Simulation summary

Task: estimate the MACE-MPA-0 (machine-learned potential) result for Ni₄CuSn intermetallic (C2/m).
Answer: V/N 12.4 A^3/atom

Task: estimate the r²SCAN+SOC result for Mg2HfZr3In2 (Fmmm) (remark: doubtful: it includes the strain energy of another functional's geometry).
Answer: formation energy referenced to the P4/mmm phases of MgZr₂In and MgHf₂In -1.055 meV/atom

Q: What does DFT (r2SCAN) give for germanium dioxide (C2/m)?
A: The V/N is 9.8 A^3/atom.
Experimentally, GeO2 (P42/mnm) has a volume of 9.23 Å³/atom (diffraction).

Task: estimate the MS-PBEl result for Ti₄CrGa₃ intermetallic (I4/mmm).
Answer: density of states N(E) averaged over approximately EF ± 0.4 eV 0.743 states/eV per atom

Q: What does DFT (PBEsol) give for a Si atom occupying a Sb lattice site (Si_{Sb}) (site 1 of 3) in In₂Al₂PSb₃ (Pm) (1 in 12) (remark: doubtful)?
A: The substitutional energy is 0.59 eV.

Q: What does r²SCAN+SOC give for a (001) slab of La₃In₂Ga₂ intermetallic (C2/m) (7.8 Å film) (remark: doubtful: it includes the strain energy of another functional's geometry)?
A: The E_surf is 0.86 J m⁻².

Q: What does r²SCAN+SOC give for a Bi atom occupying a Si lattice site (Bi_{Si}) (5-fold site) in calcium copper silicide CaCu₄Si₃ (P4/mmm) (1 in 12) (remark: doubtful: it includes the strain energy of another functional's geometry)?
A: The substitutional energy is 0.71 eV.

Q: What does hybrid DFT (HSE06) give for a (11-20) slab of Rh₂CoAl intermetallic (P3m1) (6.7 Å film)?
A: The density of states N(E) averaged over approximately EF ± 0.2 eV is 0.395 states/eV per atom, the near-EF spin polarization is 1.28 % and the maximum local spin moment is 2.181 μB.

Task: estimate the DFT (r2SCAN) result for a (110) slab of Hf₃Mn₂Fe intermetallic (P4/mmm) (8.8 Å film).
Answer: density of states N(E) averaged over approximately EF ± 0.2 eV 0.729 states/eV per atom, near-EF spin polarization -61.42 % and maximum local spin moment 3.232 μB

Task: estimate the DFT (LDA) result for PdSeI₂ (010) (P-1) (19.0 Å film).
Answer: work function φ 5.84 eV

Task: estimate the vdW-DF3-opt1 result for Cd₆S₅O (R3) (remark: doubtful: it includes the strain energy of another functional's geometry).
Answer: formation energy referenced to the P63mc phases of CdO and CdS 21.32 meV/atom

Task: estimate the DFT (r2SCAN) result for Ti₃Mo intermetallic (Fm-3m) (remark: doubtful).
Answer: formation energy from the elements -0.02 eV atom⁻¹

Q: What does r²SCAN+D3(BJ) give for a Ru atom occupying a Ga lattice site (Ru_{Ga}) in chalcopyrite silver gallium sulfide (1 in 10)?
A: The substitutional energy is 2.91 eV.

Task: estimate the SOGGA result for a (010) slab of uranium iron silicide UFeSi (Pnma) (7.7 Å film) (remark: doubtful: it includes the strain energy of another functional's geometry).
Answer: E_surf 2.31 J m⁻²

Task: estimate the DFT (r2SCAN) result for Mg2BiO4 (I41/amd).
Answer: lattice constant a 6.247 Å and cell length c 8.834 Å

Task: estimate the MACE-MPA-0 (machine-learned potential) result for SrRuGa intermetallic (P4/nmm).
Answer: Voigt–Reuss–Hill shear modulus 20.39 GPa, E_VRH 47.74 GPa, C11 91.19 GPa, C12 21.19 GPa, C13 13.27 GPa and C33 15.83 GPa